First-principles data

| formula | space group | system | functional | remark | mean electron mass [electron masses] | experimental value |
|---|---|---|---|---|---|---|
| cubic calcium titanium trioxide | - | - | PBEsol | - | 0.54 | - |
| trigonal Ge2Y2Te5 | P-3m1, trigonal | - | PBE | - | 0.19 | - |
| rock-salt potassium bromide | - | - | PBE | - | 0.38 | electron mass = 0.71 m_e (rock salt, polaron mass) |
| cubic Ge5SiN8 | F-43m, cubic | +3% biaxial strain in the (111) plane | PBE | - | 0.28 | - |
| zinc-blende CdS | F-43m | +3% biaxial strain in the (111) plane, other dimensions held | RPBE+D3 | - | 0.13 | unstrained CdS (wurtzite, zincblende): electron mass = 0.21 m_e (300 K) |
| InGaSe2 | P63mc | - | r2SCAN+rVV10 | - | 0.12 | - |
| ScLuTa2O8 | P2 | -1.5% uniaxial strain along [001] | PBEsol | - | 1.75 | - |
| rhombohedral zinc silicon nitride | R3m, rhombohedral | at 5 GPa | r²SCAN | - | 0.27 | - |
| Y3AlO6 | R3 | - | PBEsol | - | 0.54 | - |
| orthorhombic TlYOSe | Pmm2, orthorhombic | +0.8% biaxial strain in the (010) plane | PBE | - | 0.46 | - |
| orthorhombic dicadmium stannate | Imma, orthorhombic | on the lattice of Zn2SnO4 | LDA | - | 0.23 | Cd2SnO4 (alloy, Fd-3m): electron mass = 0.33 m_e (film, conductivity) |
| YSc3Al4N8 | R-3m | - | rev-vdW-DF2 | - | 0.36 | - |
| germanium(II) sulfide | - | 2D form | PBE | - | 0.10 | - |
| rhombohedral CdZnC2O6 | R-3, rhombohedral | - | r2SCAN+D3(BJ)-ATM | - | 0.72 | - |
| AlB3N4 | P3m1 | +1% biaxial strain in the (11-20) plane | PBE | - | 0.77 | - |
| Al3PAsSb | P3m1 | - | PBE | - | 0.15 | - |
| BaCaMg4As4 | P2/m | - | PBEsol | - | 0.34 | - |
| Pb2HfTiO6 | Fm-3m | +1% biaxial strain in the (001) plane | LDA | doubtful | 0.78 | - |
| hexagonal In2BN3 | P6_3mc, hexagonal | - | mBJ | - | 0.18 | - |
| tetragonal GeSn3O4 | P4mm, tetragonal | - | LDA | - | 0.29 | - |
| monoclinic In2SbBr | Cm, monoclinic | - | PBE+D3(BJ) | - | 0.21 | - |
| alpha-quartz BeF2 | P3121 | - | PBE | - | 0.67 | - |
| beta-quartz germanium(IV) oxide | - | - | PBE | - | 0.41 | - |
| rhombohedral Zn5MgO6 | R3, rhombohedral | - | PBEsol | - | 0.18 | - |
| cubic TiSnPb2O6 | Fm-3m, cubic | -2.25% biaxial strain in the (001) plane, other dimensions held | PBEsol | - | 0.26 | - |
| trigonal Hf3SrBa2O9 | P-3m1, trigonal | - | WC | - | 0.46 | - |
| hexagonal disodium carbonate | - | +4.5% biaxial strain in the (0001) plane, other dimensions held | r²SCAN | - | 0.61 | - |
| monoclinic ZnMg2O3 | C2/m, monoclinic | -3% biaxial strain in the (010) plane, other dimensions held | PBE | - | 0.31 | - |
| SiPH6F | - | 2D form | PBE+D3 | - | 0.46 | - |
| monoclinic Zn4Te3S | Cc, monoclinic | P1 order with 42% unlike pairs | PBEsol | - | 0.11 | - |
| tetragonal SnSi9 | I-4m2, tetragonal | - | GFN1-xTB (tight binding) | - | 0.45 | - |
| monoclinic Mo4S3Se4Te | Pm, monoclinic | - | PBE+D3(BJ) | doubtful | 0.79 | - |